S (I4/mmm), at 3 GPa | r2SCAN+D3(BJ) | cell volume per atom 20.2 Å³/atom; vs measured: S (Fddd) at ambient pressure: volume 25.78 Å³/atom (diffraction)
MoIr (Pm-3m) | PET-OMAD-S (machine-learned potential) | cell volume per atom 15.0 Å³/atom; vs measured: MoIr (Pmma): volume 14.64 Å³/atom (diffraction)
Si13C (No. 44) | DFT-r2SCAN | cell volume per atom 18.5 Å³/atom
NaAcPb2S4 (No. 22) | DFT-PBEsol | cell volume per atom 25.9 Å³/atom
LaAu4Zn3 (No. 123) | DFT-PBEsol | cell volume per atom 19.2 Å³/atom
Ba3S (Cmme) | DFT-PBEsol | cell volume per atom 42.1 Å³/atom
Y2FeC2 (C2/m) | PET-OMat-S (machine-learned potential) | cell volume per atom 15.6 Å³/atom
Sc5PdGe4 (No. 123) | HSE12+SOC | cell volume per atom 18.6 Å³/atom
MnS2 (No. 186), -3.6% biaxial strain in the (0001) plane | r2SCAN+rVV10 | cell volume per atom 17.6 Å³/atom; vs measured: unstrained MnS2 (Pa-3): volume 18.76 Å³/atom (diffraction)
VFe5S8 (No. 6), -2.4% biaxial strain in the (001) plane | CHGNet 0.3.0 (machine-learned potential) | cell volume per atom 16.0 Å³/atom
CFN (No. 107), at 2 GPa | rev-vdW-DF2 | cell volume per atom 13.9 Å³/atom
B20 CoGe (No. 198), -0.75% biaxial strain in the (111) plane | DFT-PBEsol | cell volume per atom 11.9 Å³/atom
Zn4MnSe4Te (I-4) | DFT-PBEsol | cell volume per atom 23.7 Å³/atom
Mg3SeTe2 (No. 119) | PET-MAD-S 1.6 (machine-learned potential) | cell volume per atom 31.1 Å³/atom
ScSCl (No. 160) | rev-vdW-DF2 | cell volume per atom 28.3 Å³/atom
ScCu2TaO6 (No. 146) | DFT-PBEsol (remark: doubtful) | cell volume per atom 10.8 Å³/atom
NbAu2 (No. 191) | PET-MAD-S 1.6 (machine-learned potential) | cell volume per atom 17.3 Å³/atom; vs measured: volume 16.69 Å³/atom (diffraction)
Hf3FeIr2 (P4/mmm), +2.4% biaxial strain in the (001) plane | DFT-r2SCAN | cell volume per atom 17.0 Å³/atom
W4Al3 (No. 139) | DFT-PBEsol | cell volume per atom 15.3 Å³/atom
C10H8N2 (No. 14), at 1.5 GPa | r2SCAN+rVV10 | cell volume per atom 9.1 Å³/atom; vs measured: C10H8N2 (P21/c) at ambient pressure: volume 10.67 Å³/atom (100 K, diffraction)
YScAu2Ge2 (P3m1) | DFT-PBEsol | cell volume per atom 19.3 Å³/atom
C14H24Si2 (No. 12) | r2SCAN+D3(BJ) | cell volume per atom 9.5 Å³/atom; vs measured: volume 10.27 Å³/atom (173 K, diffraction)
MoRh3Al2 (No. 123), -0.75% uniaxial strain along [001] | MACE-MPA-0 (machine-learned potential) | cell volume per atom 13.9 Å³/atom
Ta2CrFeRu2 (C2/m) | MACE-MPA-0 (machine-learned potential) | cell volume per atom 14.6 Å³/atom
La2FeO4 (I4/mmm) | SevenNet-l3i5 (machine-learned potential) | cell volume per atom 14.5 Å³/atom
InSiS3 (P-31m) | r2SCAN+D3(BJ) | cell volume per atom 21.7 Å³/atom
Ca2HfSnPN3 (No. 6) | DFT-PBEsol | cell volume per atom 15.4 Å³/atom
C12H14N4O6Zn (No. 2) | r2SCAN+D4 | cell volume per atom 9.4 Å³/atom; vs measured: volume 9.92 Å³/atom (293 K, diffraction)
CdMg2SSe2 (No. 44) | DFT-PBEsol | cell volume per atom 25.6 Å³/atom
VAlO3 (No. 194) | DFT-r2SCAN | cell volume per atom 9.7 Å³/atom
BaHgAsF (P4/nmm), at 3 GPa | N12-SX | cell volume per atom 22.1 Å³/atom
PbSnSe3 (Amm2) | DFT-r2SCAN | cell volume per atom 33.2 Å³/atom